Formula, Space group, System, lab value, Theory, Remark, Result
YIn2Ga6, P6/mmm, -, -, GGA-PBEsol, doubtful, mean nearest-neighbour distance 2.780 Å; a-axis length 8.002 Å; lattice parameter c 3.262 Å
Ti4N3, I4/mmm, -, -, GGA-PBEsol, -, optical reflectivity at a wavelength of 589 nm 55.89 %; real refractive index (589 nm) 2.751; imaginary part of the refractive index at 589 nm 3.298; real refractive index (193 nm) 2.021; imaginary part of the refractive index at 193 nm 1.809
wurtzite CdTe, -, -, CdTe (F-43m): volume = 34.01 Å³/atom (diffraction), Stillinger-Weber (force field), -, volume 34.4 Å³ per atom
ZrSnPtS6, P-31c, -, -, HSE06, -, calculated min. direct gap 2.298 eV
Ti3Sn, Pm-3m, -1.6% equibiaxial strain in (001), -, vdW-DF2, -, average Fermi velocity 1.695 10⁵ m/s; ΔE vs. the undeformed cell 2.319 meV/atom; mean in-plane stress σ∥ (positive = tensile) -0.985 GPa
InSe, P63/mmc, wurtzite input cell, "InSe (phase not stated): band gap = 1.3 eV (298 K, direct, bulk)", LDA, -, calculated bandgap 0.00 eV
CoPd2PtTe6, R-3, under an applied pressure of 2 GPa, -, GGA-PBEsol, -, volume 21.8 Å³ per atom
LuCuO3, R-3c, -, -, r²SCAN, -, ΔEf -2.18 eV/atom
Pb3Cd3S2Se4, P-3m1, -, -, OFR2, -, ΔEf -0.62 eV/atom
BaAs, P63/mmc, -, -, MACE-MPA-0 (machine-learned potential), -, ΔEf -1.01 eV/atom
BaCo2O3, Cmmm, -, -, GGA-PBEsol, -, mass per unit volume 5.887 g/cm^3; mean nearest-neighbour distance 1.977 Å; a-axis length 3.736 Å; lattice parameter b 11.31 Å; lattice parameter c 4.048 Å; avg. NN distance at the Co site (4 neighbors) 1.853 Å
V2CrRh5, Imm2, -, -, GGA-PBEsol, -, magnetic moment per atom 0.04 μB per atom